Zr3PtSe8 (space group P-3m1, trigonal), under 1.5 GPa by r²SCAN+D3(BJ) (remark: without LO-TO splitting) → top zone-centre optical mode 274 cm-1
Bi3InO (space group Pm-3m, cubic) by r2SCAN meta-GGA (remark: doubtful; without LO-TO splitting) → top zone-centre optical mode 62 cm-1
brownmillerite Sr2In2O5 (space group Ima2, orthorhombic), -1.2% biaxial strain parallel to (100) by GGA-PBEsol (remark: without LO-TO splitting) → top zone-centre optical mode 696 cm-1
AlBN2 (space group Pmn2_1, orthorhombic), under 16 GPa by GGA-PBEsol (remark: without LO-TO splitting) → top zone-centre optical mode 1049 cm-1
MgInGa4S8 (space group F-43m, cubic) by r2SCAN meta-GGA (remark: without LO-TO splitting) → top zone-centre optical mode 380 cm-1
MgBi2S6 (space group C2/m, monoclinic) by GGA-PBEsol (remark: without LO-TO splitting) → top zone-centre optical mode 509 cm-1
TaNbCu3Ru3 (space group P4mm, tetragonal), with the lattice vectors of TaNbCu3Al3 by PET-OMAD-S (machine-learned potential) (remark: without LO-TO splitting) → top zone-centre optical mode 210 cm-1
Bi3AsSe6 (space group R3m, rhombohedral), +1% biaxial strain parallel to (0001) by r²SCAN+D3(BJ) (remark: without LO-TO splitting) → top zone-centre optical mode 202 cm-1
ScAl2CNO (space group R-3m, rhombohedral), [11-20] axis strained by +3%, remaining dimensions unchanged by GGA-PBEsol (remark: without LO-TO splitting) → top zone-centre optical mode 731 cm-1
Ba3Lu2O7 (space group I4/mmm, tetragonal), under 3 GPa by GGA-PBEsol (remark: without LO-TO splitting) → top zone-centre optical mode 569 cm-1
β-V2O5 (space group P2_1/m, monoclinic), -1.2% biaxial strain parallel to (001) by HSE06+D3(BJ) (remark: without LO-TO splitting) → top zone-centre optical mode 1164 cm-1; vs experimental value: unstrained V2O5 (P21/m): highest zone-centre phonon 1017 cm⁻¹ (powder, Raman spectroscopy)
ordered In0.6Al0.4P (space group R3m, rhombohedral) by PET-OMat-S (machine-learned potential) (remark: without LO-TO splitting) → top zone-centre optical mode 433 cm-1
PdIn (space group Pm-3m), +1.6% uniaxial strain along [110], other dimensions held by SevenNet-l3i5 (machine-learned potential) (remark: without LO-TO splitting) → top zone-centre optical mode 125 cm-1
TiCo2Si (space group Fm-3m) by MACE-MPA-0 (machine-learned potential) (remark: without LO-TO splitting) → top zone-centre optical mode 340 cm-1
V2PtSi2 (space group Immm, orthorhombic), with the lattice vectors of V2NiSi2 by r2SCAN meta-GGA (remark: without LO-TO splitting) → top zone-centre optical mode 690 cm-1
ordered Ga0.5Al0.25In0.25As0.75Sb0.25 (space group Cm, monoclinic) by r2SCAN meta-GGA (remark: without LO-TO splitting) → top zone-centre optical mode 355 cm-1
CdZn5S4Te2 (space group P3m1, trigonal) by r2SCAN meta-GGA (remark: without LO-TO splitting) → top zone-centre optical mode 331 cm-1
ordered Sn0.125Ge0.875 (space group P-4m2, tetragonal) by r2SCAN meta-GGA (remark: without LO-TO splitting) → top zone-centre optical mode 278 cm-1; vs experimental value: Sn0.125Ge0.875 (alloy, diamond cubic, biaxially strained, Fd-3m): highest zone-centre phonon 291.1 cm⁻¹ (film, 300 K, Raman spectroscopy)
Ga6Se5S (space group P3m1, trigonal), uniaxial strain ε = +1.6% along [1-100] by PET-OMAD-S+D3(BJ) (machine-learned potential) (remark: without LO-TO splitting) → top zone-centre optical mode 324 cm-1
LaPtI (space group P-3m1, trigonal), +1.5% biaxial strain parallel to (0001) by MACE-MPA-0+D3(BJ) (machine-learned potential) (remark: without LO-TO splitting) → top zone-centre optical mode 158 cm-1
AuInSb (space group P4/nmm) by GGA-PBEsol (remark: without LO-TO splitting) → top zone-centre optical mode 140 cm-1
Ba2V3O9 (space group P2_1, monoclinic), -0.5% biaxial strain parallel to (001) by r2SCAN meta-GGA (remark: without LO-TO splitting) → top zone-centre optical mode 949 cm-1
AgInTe2 (space group I-42m) by GAM (remark: without LO-TO splitting) → top zone-centre optical mode 178 cm-1; vs experimental value: AgInTe2 (I-42d): highest zone-centre phonon 168 cm⁻¹ (far-infrared reflectivity)
PtRh2Cu (space group Cmmm, orthorhombic) by HSE03 (remark: without LO-TO splitting) → top zone-centre optical mode 239 cm-1